Simulation summary

EAM (force field) gives AgCu5 (space group P4/mmm) a polycrystalline shear modulus in the Voigt-Reuss-Hill approximation of 28.56 GPa, an aggregate Young's modulus Y (VRH) of 78.79 GPa, a C11 of 139.9 GPa, a C12 of 69.49 GPa, a C13 of 113.8 GPa and a C33 of 164.6 GPa. DFT-HSE06 predicts that La4PAsBiSb (space group P2/m, #10) has a theoretical electronic band gap of 0.00 eV. r2SCAN+D3(BJ) predicts that YBiO2I2 (space group P4mm) (+2% biaxial strain in the (001) plane) has an a of 4.033 Å, a c-axis lattice parameter of 9.087 Å, a mass density of 6.557 g/cm^3, an average nearest-neighbor distance of 2.658 Å, a distance from oxygen to the closest atom in its first coordination shell of 2.270 Å and a maximum first-shell bond length around oxygen of 2.345 Å. DFT-PBEsol predicts that Ba2SrB2O6 (space group C2/m, #12) has a lowest Γ-point phonon frequency excluding acoustic modes (imaginary reported as negative) of 80.80 cm⁻¹. AM05 predicts that Ba3Mg2 (space group P-3m1, #164) has a density of states N(E) averaged over approximately EF ± 0.2 eV of 1.344 states/eV per atom. LAK predicts that InAlO3 (space group R3m, #160) has a formation energy from the elements of -2.64 eV per atom. r2SCAN+D3(BJ)-ATM predicts that ordered Cd0.5Mg0.5Se0.5Te0.5 (space group I212121, #24) has a formation energy from the elements of -0.93 eV per atom. HISS+SOC predicts that SnGe2S5Te (space group P1) has a theoretical lowest direct bandgap of 1.299 eV. r2SCAN+rVV10 predicts that VCo (space group Cmmm, #65) has a density of states N(E) averaged over approximately EF ± 0.4 eV of 1.110 states/eV per atom. DFT-PBEsol gives Rb2LuScS4 (space group P2/m, #10) a mh* (harmonic average over directions) of 0.470 m_e, a polycrystalline shear modulus in the Voigt-Reuss-Hill approximation of 31.67 GPa, an aggregate Young's modulus Y (VRH) of 78.48 GPa, a ν_VRH of 0.239 and a polycrystalline longitudinal elastic wave velocity vl of 4.572 km s⁻¹. DFT-PBEsol predicts that YHfTaO6 (space group P42nm, #102) has a formation energy from the elements of -3.34 eV per atom. As measured, Li3N (P6/mmm) has a volume of 11.36 Å³/atom (diffraction). PBEsol+D3(BJ) gives β-Li3N a volume of 8.1 Å3/atom.